Calculated properties

Q: What does vdW-DF-cx give for Mg2Hg2STe2Se in Amm2?
A: The cell volume per atom is 30 Å3/atom.

Task: estimate the PET-OMat-S (machine-learned potential) result for LiSrAs in P4/nmm.
Answer: cell volume per atom 24 Å3/atom
Experimentally, LiSrAs (Pnma) has a volume of 23.13 Å³/atom (295 K, diffraction).

Task: estimate the PET-MAD-S 1.6 (machine-learned potential) result for B4P2AsSb in P-4m2.
Answer: cell volume per atom 14 Å3/atom

Task: estimate the MACE-MPA-0 (machine-learned potential) result for Ru3Zr2Hf in P4/mmm (-1.5% uniaxial deformation along [001]).
Answer: cell volume per atom 17 Å3/atom

Q: What does MS1 give for In2AlAs3 in P6322?
A: The cell volume per atom is 22 Å3/atom.

Q: What does MS-PBEl give for delafossite CuAlO2 in R-3m (-2% uniaxial strain along [0001])?
A: The cell volume per atom is 10 Å3/atom.
Experimentally, unstrained CuAlO2 (R-3m) has a volume of 10.04 Å³/atom (diffraction).

Task: estimate the SevenNet-l3i5 (machine-learned potential) result for Al2Rh3Fe in P4/mmm (-3% uniaxial deformation along [100]).
Answer: cell volume per atom 13 Å3/atom

Q: What does LDA give for KHBrI in Pm?
A: The cell volume per atom is 33 Å3/atom.

Q: What does LDA give for rhombohedral germanium selenide?
A: The cell volume per atom is 21 Å3/atom.
Measurements on GeSe (Pnma) find a volume of 22.57 Å³/atom (diffraction).

Task: estimate the AM05 result for Lu2Ti2O7 (lutetium titanate) in C2/m.
Answer: cell volume per atom 14 Å3/atom

Q: What does HSE06 give for ZrSe2 (zirconium diselenide) in Pnma?
A: The cell volume per atom is 21 Å3/atom.

Q: What does MACE-MPA-0 (machine-learned potential) give for AuAgO2 in Pmmm?
A: The cell volume per atom is 15 Å3/atom.

Task: estimate the BLYP result for ZrY2N3 in P-3m1.
Answer: cell volume per atom 14 Å3/atom

Q: What does rSCAN give for AlIrOsHf in F-43m?
A: The cell volume per atom is 15 Å3/atom.

Task: estimate the r2SCAN result for Ru2SrS4O2 in C2 ((001)-plane biaxial strain: +2%).
Answer: cell volume per atom 19 Å3/atom

Q: What does PBEsol give for Cd2SSe in R3m ((0001)-plane biaxial strain: +1.5%)?
A: The cell volume per atom is 27 Å3/atom.

Q: What does r2SCAN give for CdMg3O4 in Cmmm (at a pressure of 10 GPa)?
A: The cell volume per atom is 10 Å3/atom.

Task: estimate the r2SCAN result for KCsS in P42/mmc.
Answer: cell volume per atom 40 Å3/atom

Task: estimate the MACE-MPA-0 (machine-learned potential) result for Pb7Se2Te5 in C2/m.
Answer: cell volume per atom 34 Å3/atom

Task: estimate the SevenNet-0 (machine-learned potential) result for LaCsS2O8 in P-3m1.
Answer: cell volume per atom 20 Å3/atom
Measurements on LaCsS2O8 (P21/c) find a volume of 15.53 Å³/atom (diffraction).

Task: estimate the HSE06 result for Hf2MoN3 in Immm.
Answer: cell volume per atom 11 Å3/atom

Task: estimate the MACE-MPA-0 (machine-learned potential) result for SnGa4O8 in C2/m.
Answer: cell volume per atom 12 Å3/atom

Q: What does PBEsol give for Sn3Si2Ge2C3 in Cm?
A: The cell volume per atom is 17 Å3/atom.

Task: estimate the r2SCAN result for RuPSe in P21/c (at a pressure of 6 GPa).
Answer: cell volume per atom 16 Å3/atom